Calculated properties

| formula | symmetry | case | method | remark | result | measured |
|---|---|---|---|---|---|---|
| CsCl-type CsI | Pm3̄m | under 2 GPa | WC | doubtful: the result may owe much to the strain of another method's geometry | calculated minimum vertical band gap 4.017 eV | CsI (B2 (CsCl type), Pm-3m): band gap 6.4 eV (at zero pressure) |
| CdNi₂Ca | R3̄m | - | DFT-r2SCAN | - | mass density 5.713 g/cm3; ⟨dNN⟩ 2.568 Å; unit cell dimension a 4.351 Å; lattice parameter c 14.35 Å; ⟨d⟩ from the Ca site to its 2 NNs 2.685 Å | - |
| AgSi₂P₃ | Imm2 | - | PET-OMat-S+D3(BJ) (machine-learned potential) | - | E_form -0.1 eV/atom | - |
| InCrHf₂ | P4/mmm | - | HSE03+SOC | - | V/N 19 Å³ per atom | - |
| rock-salt SrO | - | under 16 GPa | DFT-PBEsol | without LO-TO splitting | ω_max(Γ) 283 cm⁻¹ | SrO (Fm-3m) at ambient pressure: highest zone-centre phonon 224 cm⁻¹ |
| AlGaInSb₃ | Pmm2 | - | DFT-PBEsol | - | lowest zone-center optical phonon frequency (negative if imaginary) 34.91 cm⁻¹; average κL at room temperature 11.67 W m-1 K-1; direction-averaged lattice contribution to the thermal conductivity at room temperature with every element isotopically pure 11.75 W m-1 K-1 | - |
| Si₃GeC₆ | Cm | under biaxial strain of +1.5% in the (100) plane, other dimensions fixed | DFT-PBEsol | - | lowest zone-center optical phonon frequency (negative if imaginary) 145.3 cm⁻¹ | - |
| Ir2PtNiAl2 | P4mm | - | DFT-HSE06 | - | single-crystal elastic constant C33 336.4 GPa; single-crystal elastic constant C44 136.8 GPa; isotropic Poisson ratio (VRH) 0.300; polycrystalline P-wave velocity 5.213 km s⁻¹; transverse elastic wave velocity in the polycrystal 2.786 km s⁻¹; Debye temperature derived from elastic moduli 392.1 K | - |
| Sc₂O₂Se | P3̄m1 | - | PET-OMAD-S (machine-learned potential) | without LO-TO splitting | ω_max(Γ) 486 cm⁻¹ | - |
| cubic perovskite TaCsO₃ | - | - | r²SCAN+D3(BJ)-ATM | - | calculated minimum vertical band gap 2.271 eV | - |
| BaCsP | P4/nmm | - | PET-OMat-S+D3(BJ) (machine-learned potential) | - | single-crystal elastic constant C44 4.61 GPa; isotropic Poisson ratio (VRH) 0.331; polycrystalline P-wave velocity 2.713 km s⁻¹; transverse elastic wave velocity in the polycrystal 1.365 km s⁻¹; Debye temperature derived from elastic moduli 130.4 K | - |
| Ag₂RuSc₃ | P4/mmm | uniaxially strained by +2% along [001], zero transverse strain | DFT-r2SCAN | - | DOS near EF (about ±0.2 eV) 0.642 states/eV per atom; E_strain 3.265 meV atom⁻¹; uniaxial stress (+ tensile, − compressive) 2.556 GPa | - |
| SnNbBa₂O₆ | Fm3̄m | - | DFT-HSE06 | - | V/N 15 Å³ per atom | - |
| TaSi | P-6m2 | on the lattice of TaAs | SCAN | - | DOS near EF (about ±0.2 eV) 1.046 states/eV per atom; average vF 2.940 10⁵ m/s | - |
| Rb₂H₂S | I4/mmm | - | RPA@r²SCAN | - | E_form -0.8 eV/atom | - |
| Mo₃TaTi₂ | Cmmm | [100] axis strained uniaxially by -1% | OFR2 | - | V/N 16 Å³ per atom | - |
| RbIBr2 | P63/mmc | on the lattice of KIBr2 | DFT-r2SCAN | without LO-TO splitting | ω_max(Γ) 215 cm⁻¹ | - |
| PbLaS₂Cl | P2₁/m | - | DFT-HSE06 | - | mass density 4.293 g/cm3; ⟨dNN⟩ 2.813 Å; unit cell dimension a 7.348 Å; unit cell dimension b 4.358 Å; lattice parameter c 11.20 Å; ∠(a, c) of the conventional cell 106.0 ° | - |
| Sn3N4 | Pnma | - | DFT (LDA) | doubtful: it includes the strain energy of another functional's geometry | E_form 0.0 eV/atom | - |
| Cu₂K₂SeS | C2/m | - | r²SCAN+D4 | - | V/N 22 Å³ per atom | - |
| InAg₂Ca | Fm3̄m | under 3 GPa | PET-MAD-S 1.6 (machine-learned potential) | - | V/N 20 Å³ per atom | - |
| TlK₂CsCl₄ | P2/m | under biaxial strain of +2.4% in the (001) plane, other dimensions fixed | DFT-HSE06 | - | calculated minimum vertical band gap 5.184 eV; E_strain 4.230 meV atom⁻¹; avg. in-plane stress (+ = tension) 0.756 GPa | - |
| NiTiLaAs₂ | I4̄m2 | - | DFT-r2SCAN | - | mass density 6.727 g/cm3; ⟨dNN⟩ 2.623 Å; unit cell dimension a 3.921 Å; lattice parameter c 12.70 Å; ⟨d⟩ from the La site to its 8 NNs 3.238 Å | - |
| Pb₂Cs₂I₂Cl₃Br | Amm2 | - | DFT-PBEsol | - | lowest zone-center optical phonon frequency (negative if imaginary) 12.33 cm⁻¹ | - |
| PbGe₃ | Cmcm | in the SnGe₃ lattice | DFT-r2SCAN | - | ⟨dNN⟩ 2.479 Å; ⟨d⟩ from the Pb site to its 4 NNs 2.670 Å | - |
| NaAlAsH | P63mc | at 9 GPa | HLE16 | - | average ε∞ 5.546; polarization-averaged long-wavelength refractive index 2.355; signed birefringence (nε − nω) -0.452 | - |
| Y₆Si₃TeS₂ | C2/m | - | DFT-HSE06 | - | V/N 24 Å³ per atom | - |
| BeBa₃N₂Se | P4/mmm | - | HISS+SOC | - | effective mass of electrons 0.41 m0 | - |
| Al₂Ga₂N₃P | Cmm2 | - | vdW-DF-cx | doubtful: the gap is so narrow that the bands may be inverted | effective mass of electrons 0.29 m0 | - |
| O1-NiO2 | P-3m1 | +1.5% uniaxial strain along [1-100] | optPBE-vdW | - | V/N 10 Å³ per atom | - |
| ZrTiVO | Immm | - | PET-OMat-S (machine-learned potential) | - | B0 124 GPa | - |
| PtCr₃Hf₂ | R3̄m | - | mBEEF | - | V/N 15 Å³ per atom | - |